ordered Zn0.4Cd0.6S0.8Te0.2 (I-4m2)
functional: PBEsol
volume: 24.0 Å³ per atom

H2Sr (Fm-3m)
functional: PET-MAD-S 1.6 (machine-learned potential)
volume: 16.5 Å³ per atom
expt.: H2Sr (Pnma): volume = 14.93 Å³/atom (293 K, diffraction)

C5MoTa3W (Imm2)
functional: PBEsol
volume: 10.7 Å³ per atom

Hg2MgTe3 (I-4m2)
functional: r2SCAN
volume: 34.9 Å³ per atom

ordered Rb0.5K0.5HInBP2O9 (P1)
functional: PBEsol+D3(BJ)
volume: 11.8 Å³ per atom

ordered Al0.75In0.25P0.5As0.5 (Fmm2)
functional: PBEsol
volume: 22.8 Å³ per atom

AsCo3Mn3Sb2 (P-62m)
functional: MACE-MPA-0 (machine-learned potential)
volume: 14.7 Å³ per atom

SnPbSi4C5Ge (Cm)
functional: PBEsol
volume: 13.8 Å³ per atom